Computed values

We ran LDA on LuYSi2O7 [No. 5] (remark: doubtful: it includes the strain energy of another functional's geometry) and found that its formation energy is -3.6 eV per atom. When ordered Rb1.5K0.5Se [No. 115] is calculated with HSE06, the volume is 42 Å³ per atom. We ran HSE06 on ZnCuBa2 [No. 160] (under an applied pressure of 1.5 GPa) and found that its volume is 36 Å³ per atom. We ran r2SCAN+SOC on InPt2Sc3 [No. 123] and found that its formation energy is -1.1 eV per atom. When PtBa4 [No. 221] is calculated with HSE06, the density of states within about 0.2 eV of the Fermi level is 0.682 states/eV per atom, the shear modulus (Hill average) is 10.36 GPa, the Young's modulus (Hill average) is 25.83 GPa, the elastic constant C11 is 31.04 GPa, the elastic constant C12 is 9.96 GPa and the elastic constant C44 is 10.24 GPa. We ran PBEsol+D3(BJ)+U on GaZn2BaSi [No. 107] and found that its volume is 19 Å³ per atom. We ran PBEsol on Cd5Se3Te2 [R3m] (+1.5% uniaxial strain along [0001], other dimensions held) and found that its energy relative to the unstrained cell is 1.599 meV/atom and its uniaxial stress, positive in tension is 1.111 GPa. We ran LDA on InHf2O [No. 160] and found that its volume is 16 Å³ per atom. We ran LDA on AgCd2GaTe4 [I-42m] and found that its volume is 31 Å³ per atom. When Al4CuRh3 [No. 123] is calculated with HSE06, the density of states within about 0.2 eV of the Fermi level is 0.163 states/eV per atom, the shear modulus (Hill average) is 105.8 GPa, the Young's modulus (Hill average) is 266.8 GPa, the elastic constant C11 is 328.9 GPa, the elastic constant C12 is 120.4 GPa and the elastic constant C13 is 127.6 GPa. We ran HSE06 on TaAl2C3 [No. 164] ((10-10)-plane biaxial strain: -1%) and found that its lowest optical phonon at the zone centre (negative if imaginary) is 57.84 cm⁻¹. When BaSr2La [P4/mmm] is calculated with PET-OMAD-S (machine-learned potential) (remark: doubtful: it relaxed to a cell whose proportions differ from the given one's by over 8%), the shear modulus (Hill average) is 11.37 GPa, the Young's modulus (Hill average) is 26.32 GPa, the elastic constant C11 is 27.43 GPa, the elastic constant C12 is 1.86 GPa, the elastic constant C13 is 9.39 GPa and the elastic constant C33 is 19.09 GPa. When Cu2CdSnS2Te2 [Fmm2] is calculated with BEEF-vdW, the volume is 27 Å³ per atom. We ran HISS on CuAgTe4O10 [P-1] and found that its calculated smallest direct gap is 2.182 eV and its largest spin moment on one atom is 0.788 μB. When RuAsS [No. 14] (keeping the RuAsSe lattice) is calculated with PBEsol (remark: without LO-TO splitting), the highest zone-center phonon is 398 cm⁻¹. We ran SevenNet-l3i5 (machine-learned potential) on TiAg2Ga [P63/mmc] and found that its lowest optical phonon at the zone centre (negative if imaginary) is -43.12 cm⁻¹. We ran LDA on RhAgS2 [No. 166] and found that its electron effective mass is 0.26 electron masses. In the lab, unstrained CdO (rocksalt, Fm-3m) shows a highest zone-centre phonon of 262 cm⁻¹ (infrared measurements). We ran HISS on rock-salt CdO ((001)-plane biaxial strain: -1.6%) (remark: without LO-TO splitting) and found that its highest zone-center phonon is 304 cm⁻¹. When Sn2MgS3 [No. 164] is calculated with HSE06, the calculated smallest direct gap is 0.587 eV. We ran r2SCAN on Mo2P3 [No. 187] ((0001)-plane biaxial strain: +0.75%) and found that its lattice constant a is 3.336 Å, its lattice constant c is 8.169 Å, its density is 6.008 g/cm³, its mean distance to the nearest neighbour is 2.327 Å, its shortest distance from Mo to its first shell of neighbours is 2.408 Å and its longest distance from Mo to its first shell of neighbours is 2.473 Å. When GaAg2BO4 [No. 82] ((001)-plane biaxial strain: +0.75%) is calculated with r2SCAN, the calculated smallest direct gap is 1.234 eV. When SrAl2O4 (P21) is measured, the optical gap is 6.5 eV (onset of fundamental absorption in VUV spectra). We ran r2SCAN on SrAl2O4 [P21] and found that its calculated smallest direct gap is 5.004 eV. We ran r2SCAN+D3(BJ) on GeSeS [No. 10] (keeping the SiSeS lattice) and found that its mean distance to the nearest neighbour is 2.415 Å and its mean distance from the Ge site to its 6 nearest neighbours is 2.436 Å. We ran r2SCAN on Mn2CaP2 [No. 164] (uniaxial [0001] strain of -0.75%) and found that its magnetic moment is 1.2 μB per atom.